* tetragonal cadmium diphosphide: DFT (r2SCAN) (remark: of the electrons alone, at long wavelengths) index of refraction 2.98, optical birefringence 0.0968 [measured: refractive index 3.281 (single crystal, at 632.8 nm, along c, 293 K)]
* L12 FeNi3 (space group Pm-3m): revTPSS cell parameter a 3.487 Å [measured: a = 3.555 Å (L1_2)]
* tantalum(III) chloride (space group C2/m): MS2 cell volume per atom 25.0 Å3/atom [measured: TaCl3 (Fd-3m): volume 41.17 Å³/atom (diffraction)]
* orthorhombic ZnSb (space group Pbca): DFT (r2SCAN) binding energy per atom relative to free atoms 2.08 eV per atom
* vanadium aluminium carbide MAX phase: PBE0 (remark: the same as without the splitting, since it is a metal in PBE0) highest Γ-point phonon frequency including LO-TO splitting 721 cm⁻¹
* Re2Al (space group I4/mmm): vdW-DF3-opt2 ΔEf -0.24 eV per atom
* spinel Tm2CdS4: hybrid DFT (HSE06) cell parameter a 11.130 Å [measured: a = 11.1 Å (spinel)]
* B1 lead sulphide: HSEsol shear modulus (isotropic average) 35.3 GPa, tensile modulus (isotropic) 89.3 GPa, isotropic Poisson's ratio 0.266, elastic stiffness c11 155 GPa, elastic stiffness c12 17.7 GPa, elastic stiffness c13 17.7 GPa [measured: shear modulus 32.6 GPa (galena, isotropic mean value for mineral), Young's modulus 70.2 GPa (rock salt, ultrasonic sound velocity), Poisson's ratio 0.28 (300 K, ultrasonic pulse-echo), C11 126 GPa (cubic, single crystal, 298 K), C12 29.8 GPa (cubic)]